Computed values

r2SCAN run on Li6NpO6 in R-3m (remark: the magnetic order is undecided) finished: max. atomic moment = 1.03 μ_B, saturation magnetization = 0.00 T, energy change from FM to the most stable non-FM ordering = 0.0 meV per magnetic atom
r²SCAN+U+rVV10 run on tetragonal BeMn2O7Si2 in P-42_1m finished: max. atomic moment = 4.33 μ_B, saturation magnetization = 0.00 T, energy change from FM to the most stable non-FM ordering = -2 meV per magnetic atom
r2SCAN run on monoclinic Fe3N12W7 in C2/m (remark: the magnetic order is undecided) finished: max. atomic moment = 3.38 μ_B, saturation magnetization = 0.61 T, absolute value of the spin polarization at EF = 80 %
PBE run on cubic CrN4Nb3 in Pm-3m finished: max. atomic moment = 2.40 μ_B, saturation magnetization = 0.32 T, absolute value of the spin polarization at EF = 0.0 %, energy change from FM to the most stable non-FM ordering = 122 meV per magnetic atom
PBE run on monoclinic CuO4PdY in C2/c finished: max. atomic moment = 0.11 μ_B, saturation magnetization = 0.03 T, absolute value of the spin polarization at EF = 42 %, energy change from FM to the most stable non-FM ordering = 0.0 meV per magnetic atom
r2SCAN run on ZrWCo4Ga2 in R-3m finished: max. atomic moment = 1.19 μ_B, saturation magnetization = 0.44 T, absolute value of the spin polarization at EF = 100 %, energy change from FM to the most stable non-FM ordering = 113 meV per magnetic atom
r²SCAN+U run on orthorhombic Al2O4V in Imma finished: max. atomic moment = 2.13 μ_B, saturation magnetization = 0.00 T, energy change from FM to the most stable non-FM ordering = -228 meV per magnetic atom
r2SCAN run on tetragonal BaMn2PSb in I4mm finished: max. atomic moment = 3.87 μ_B, saturation magnetization = 0.00 T, energy change from FM to the most stable non-FM ordering = -392 meV per magnetic atom
r2SCAN run on monoclinic F2MnO in Cc finished: max. atomic moment = 2.16 μ_B, saturation magnetization = 0.00 T, energy change from FM to the most stable non-FM ordering = -62 meV per magnetic atom
r2SCAN run on tetragonal GeTiY in I4/mmm finished: max. atomic moment = 0.99 μ_B, saturation magnetization = 0.34 T, absolute value of the spin polarization at EF = 42 %, energy change from FM to the most stable non-FM ordering = 88 meV per magnetic atom
r²SCAN+U run on monoclinic F6LiMn2 in C2 finished: max. atomic moment = 4.19 μ_B, saturation magnetization = 0.00 T, energy change from FM to the most stable non-FM ordering = -6 meV per magnetic atom
r²SCAN+U run on tetragonal F6K2MgMn in P4/mmm finished: max. atomic moment = 4.19 μ_B, saturation magnetization = 0.00 T, energy change from FM to the most stable non-FM ordering = -13 meV per magnetic atom
r²SCAN+U+rVV10 run on trigonal H2O2V in P-3m1 finished: max. atomic moment = 2.26 μ_B, saturation magnetization = 0.00 T, energy change from FM to the most stable non-FM ordering = -55 meV per magnetic atom
r2SCAN run on hexagonal EuSe6Ta3 in P6_322 finished: max. atomic moment = 6.76 μ_B, saturation magnetization = 0.33 T, absolute value of the spin polarization at EF = 43 %, energy change from FM to the most stable non-FM ordering = 0.0 meV per magnetic atom
r2SCAN run on Cd2Os2O7 in Fd-3m finished: max. atomic moment = 1.13 μ_B, saturation magnetization = 0.00 T; vs experiment: ordered moment = 0.59 μB (cubic pyrochlore, powder, for Os, neutron diffraction)
r²SCAN+U+rVV10 run on cubic Cl6CrRb2 in Fm-3m finished: max. atomic moment = 2.05 μ_B, saturation magnetization = 0.10 T, energy change from FM to the most stable non-FM ordering = 2 meV per magnetic atom
r2SCAN run on rhombohedral Ag2NbO6Ru in R-3 finished: max. atomic moment = 1.34 μ_B, saturation magnetization = 0.00 T, energy change from FM to the most stable non-FM ordering = -147 meV per magnetic atom
r²SCAN+rVV10 run on rhombohedral BiNaO6Tc2 in R3 finished: max. atomic moment = 1.54 μ_B, saturation magnetization = 0.00 T, energy change from FM to the most stable non-FM ordering = -218 meV per magnetic atom
r2SCAN run on rhombohedral Co2GaMnMo2 in R-3m finished: max. atomic moment = 2.72 μ_B, saturation magnetization = 0.72 T, absolute value of the spin polarization at EF = 42 %, energy change from FM to the most stable non-FM ordering = -18 meV per magnetic atom
r2SCAN run on rhombohedral Cr4N3NaO2 in R-3m finished: max. atomic moment = 2.38 μ_B, saturation magnetization = 0.00 T, energy change from FM to the most stable non-FM ordering = -191 meV per magnetic atom
r2SCAN run on Nb3S7 in P-3 (remark: the magnetic order is undecided) finished: max. atomic moment = 0.19 μ_B, saturation magnetization = 0.00 T, absolute value of the spin polarization at EF = 0.0 %, energy change from FM to the most stable non-FM ordering = -2 meV per magnetic atom
r²SCAN+U run on TiRuO4 in P-421m finished: max. atomic moment = 0.98 μ_B, saturation magnetization = 0.00 T, energy change from FM to the most stable non-FM ordering = -156 meV per magnetic atom
r²SCAN+U run on triclinic AsLiMn2O6 in P1 finished: max. atomic moment = 4.11 μ_B, saturation magnetization = 0.35 T, energy change from FM to the most stable non-FM ordering = -13 meV per magnetic atom
r²SCAN+U run on monoclinic Mn2O6Ti in C2/m finished: max. atomic moment = 2.66 μ_B, saturation magnetization = 0.00 T, energy change from FM to the most stable non-FM ordering = -3 meV per magnetic atom